crystal & space group & experiment & theory & result \\
\hline
Zn$_{2}$HfAs$_{2}$I$_{2}$ & P$\bar{3}$m1, #164 & - & r2SCAN meta-GGA & shear modulus 12 GPa; Young's modulus 30 GPa \\
Mo$_{2}$TiC$_{2}$(0001) surface & P$\bar{3}$m1, #164 & - & DFT (PBEsol) & work function 4.76 eV \\
ZrMgN$_{2}$ & R$\bar{3}$m, #166 & - & r2SCAN meta-GGA & volume 11.5 Å³/atom \\
Ti4TaN3 & R-3m & - & r2SCAN meta-GGA & formation energy -1.51 eV/atom \\
Ti6Nb2CN7 & R-3m & - & r2SCAN meta-GGA & volume 9.9 Å³/atom \\
GeS2 & P42/nmc & - & r2SCAN+D4 & computed Kane energy of the transition across the least direct gap 1.40 eV \\
HfGe2N4 & P-3m1 & - & HSE06 hybrid DFT & computed band gap 2.43 eV \\
HfPbO$_{4}$ & Cmmm, #65 & - & r2SCAN meta-GGA & density 9.36 g/cm³; energy above competing phases 30 meV/atom; cohesive energy 5.78 eV/atom \\
Sc$_{2}$Sb$_{3}$Te(110) surface & P4mm, #99 & - & r2SCAN meta-GGA & surface energy 0.40 J/m2 \\
CuTl$_{2}$O$_{4}$ & I4$_{1}$/a, #88 & - & r2SCAN+U & largest atomic moment 0.65 μB; magnetisation 0.00 T; lead of parallel spins over the best other order -4 meV per magnetic atom \\
Mg2SiO4 & P-3m1 & Mg2SiO4 (Pnma): volume 10.36 Å³/atom (295 K, diffraction) & r2SCAN meta-GGA & volume 10.4 Å³/atom \\
baddeleyite TiO$_{2}$ & - & - & HSE06 hybrid DFT & magnetic moment 0.00 μB/atom \\
CuAg$_{2}$AsSe$_{4}$ & I$\bar{4}$2m, #121 & - & HSE06 hybrid DFT & volume 24.7 Å³/atom \\
ZrB$_{12}$(211) surface & Fm$\bar{3}$m, #225 & - & r2SCAN meta-GGA & surface energy 3.00 J/m2 \\
Al2SiO5 & Pnnm & formation enthalpy -2590.3 kJ/mol, or -3.3558 eV/atom (andalusite, 298 K) & r2SCAN meta-GGA & formation energy -3.21 eV/atom \\
Ga$_{2}$Zn$_{2}$La & I4/mmm, #139 & - & r2SCAN meta-GGA & shear modulus 53 GPa; Young's modulus 130 GPa \\